DFT results

[rev-vdW-DF2] VS2 (P-6m2), on the lattice of MoS2: mean density of states in a window of roughly ±0.2 eV centred on EF = 0.518 states/eV per atom, spin polarization P close to the Fermi level = -33.31 %, maximum site-projected spin moment = 0.750 Bohr magnetons
[DFT-r2SCAN] tetragonal GeMg₄O₅ (I4/mmm), at p = 5 GPa: lattice parameter along the a axis = 3.034 Å, c-axis lattice parameter = 21.52 Å, calculated density = 4.189 g/cm^3, nearest-neighbor distance averaged over all atoms = 2.066 Å, minimum distance from Mg to its nearest neighbors = 2.036 Å, largest Mg–ligand distance in the first coordination shell = 2.280 Å
[mBEEF] trigonal TiMoSi₂C₄ (P3m1): cell volume per atom = 12 A^3/atom
[DFT-r2SCAN] tetragonal zircon BiVO4 (I41/amd): cell volume per atom = 14 A^3/atom; vs experiment: volume 14.63 Å³/atom (diffraction)
[DFT-PBEsol] monoclinic Mg₃BeZn₂S₆ (Cm): harmonic mean of the directional hole effective masses = 0.721 m_0
[DFT-PBEsol] tetragonal MnFe₅Ga₄ (P4/mmm), +2.25% shear deformation between [100] and [001]: mean density of states in a window of roughly ±0.2 eV centred on EF = 1.161 states/eV per atom, spin polarization P close to the Fermi level = -21.39 %, maximum site-projected spin moment = 2.000 Bohr magnetons, strain-induced change in total energy = 2.587 meV/atom, shear stress component = 3.166 GPa
[SevenNet-0 (machine-learned potential)] rhombohedral Ga₂Al₂BAs₅ (R3m): cell volume per atom = 21 A^3/atom
[SevenNet-l3i5 (machine-learned potential)] rhombohedral Zr₄C₂PO (R3̄m): formation enthalpy = -1.4 eV/atom
[PBEsol+DMFT] cubic Ba₂MnMoO₆ (Fm3̄m): maximum dynamically screened moment of a d shell in the paramagnetic state = 4.681 Bohr magnetons, largest instantaneous d-shell magnetic moment = 4.713 Bohr magnetons
[r2SCAN+D3(BJ)] triclinic C₁₄H₄S₁₂ (P1̄), biaxial ε∥ = -3%, (001) plane: strain-induced change in total energy = 2.483 meV/atom, avg. in-plane stress (+ = tension) = -0.947 GPa
[TASK] tetragonal CuMg₂GaTe₄ (I4̄2m): computed Eg (direct) = 1.802 eV
[vdW-DF-C09] tetragonal RuPt₂Ni₂Ga₅ (P4mm): mean density of states in a window of roughly ±0.2 eV centred on EF = 0.445 states/eV per atom